Simulation summary

tetragonal BaTiO3 (P4mm); PET-MAD-S 1.6 (machine-learned potential); lowest optical phonon at the zone centre (negative if imaginary) -150.2 cm⁻¹
monoclinic BiCs2SbO4 (C2, #5); DFT-PBEsol; electron effective mass 0.83 m_e
tetragonal copper dialuminide (I4/mmm, #139), biaxial ε∥ = +1.2%, (001) plane; AM05; density of states within about 0.2 eV of the Fermi level 0.362 states/eV per atom; mean Fermi velocity 11.12 10⁵ m/s
trigonal Zn3CdMg2O6 (P3m1, #156); PBEsol+D3; calculated band gap 1.44 eV
cubic InMo4S8 (F-43m, #216); DFT-PBEsol; largest spin moment on one atom 0.137 μB
1T-HfSe2 (P-3m1), +4.5% shear strain between [11-20] and [0001]; PBE+D3(BJ); mean distance to the nearest neighbour 2.662 Å; shortest distance from Se to its first shell of neighbours 2.662 Å; longest distance from Se to its first shell of neighbours 2.668 Å
zinc-blende gallium phosphide; GFN1-xTB (tight binding); shear modulus (Hill average) 39.10 GPa; Young's modulus (Hill average) 98.60 GPa; elastic constant C11 105.3 GPa; elastic constant C12 50.37 GPa; elastic constant C44 49.54 GPa; Poisson's ratio (Hill average) 0.261 [experiment: shear modulus = 56.5 GPa, Young's modulus = 140 GPa, C11 = 141.4 GPa (single crystal, 300 K), C12 = 62.53 GPa (single crystal, 300 K), C44 = 70.5 GPa (cubic, single crystal), Poisson's ratio = 0.31 (single crystal)]
hexagonal ordered Si0.5Ge0.5 (P-6m2, #187), biaxial ε∥ = +1.6%, (0001) plane; PBE0; calculated smallest direct gap 1.535 eV
tetragonal Hf2Ge (I4/mcm, #140), biaxial ε∥ = +3%, (100) plane; DFT-r2SCAN; lattice constant c 5.427 Å; density 11.95 g/cm³; mean distance to the nearest neighbour 2.794 Å; shortest distance from Ge to its first shell of neighbours 2.713 Å; longest distance from Ge to its first shell of neighbours 2.869 Å; strain normal to the (100) plane -1.735 % [experiment: unstrained Hf2Ge (CuAl2 type, I4/mcm): a = 6.574, c = 5.361 Å]
trigonal Si2CGe (P3m1, #156), +1% biaxial strain in (0001), no Poisson relaxation; DFT-PBEsol; mean distance to the nearest neighbour 2.058 Å; shortest distance from Ge to its first shell of neighbours 2.272 Å; longest distance from Ge to its first shell of neighbours 2.393 Å
tetragonal TiPt (P4/mmm, #123); TPSS; density of states within about 0.4 eV of the Fermi level 1.119 states/eV per atom
monoclinic SnCdCu2O4 (C2/m, #12); HSEsol; calculated band gap 1.42 eV
hexagonal WNbS4 (P-6m2, #187); rVV10 (remark: without LO-TO splitting); highest zone-center phonon 397 cm-1
rhombohedral GaAlSc2O6 (R-3, #148), under 15 GPa pressure; PET-OMat-S (machine-learned potential); volume 9.7 Å³/atom
hexagonal GaTi2 (P63/mmc, #194), -1% uniaxial deformation along [11-20]; TPSS; density of states within about 0.2 eV of the Fermi level 1.163 states/eV per atom
tetragonal PbSnSeTe (P4/mmm, #123), +1.5% uniaxial deformation along [001]; PET-OMAD-S (machine-learned potential); energy relative to the unstrained cell 2.375 meV/atom; uniaxial stress, positive in tension 1.638 GPa
tetragonal Zn2Mn3Cr3C2 (P-4m2, #115); r²SCAN+rVV10 (remark: doubtful); formation energy -0.02 eV/atom
cubic CuCo (Pm-3m, #221); WC; density of states within about 0.2 eV of the Fermi level 0.849 states/eV per atom; mean Fermi velocity 3.202 10⁵ m/s; spin polarisation near the Fermi level -68.73 %; largest spin moment on one atom 1.440 μB; energy relative to the P-6m2 structure 122.6 meV/atom
trigonal GaB5P3As3 (P3m1, #156), +1.5% uniaxial deformation along [0001]; DFT-PBEsol; lattice constant a 3.338 Å; lattice constant c 17.25 Å; density 4.403 g/cm³; mean distance to the nearest neighbour 2.047 Å; shortest distance from Ga to its first shell of neighbours 2.319 Å; longest distance from Ga to its first shell of neighbours 2.444 Å
trigonal ScYLa2O6 (P3m1, #156); DFT-PBE; hole mass (harmonic mean over directions) 2.685 m_e
tetragonal ordered Ge0.5Si0.5O2 (I-4, #82), biaxial ε∥ = +2.4%, (110) plane; DFT-r2SCAN; electron effective mass 0.54 m_e
cubic cesium tin bromide; DFT-PBEsol (remark: doubtful: the gap is so narrow that the bands may be inverted); electron effective mass 0.07 m_e
hexagonal NbTa5C6 (P-6, #174); DFT-PBE; density of states within about 0.4 eV of the Fermi level 0.509 states/eV per atom
rhombohedral indium oxide (R3m, #160); WC (remark: doubtful: it includes the strain energy of another functional's geometry); energy relative to the R-3c structure 78.30 meV/atom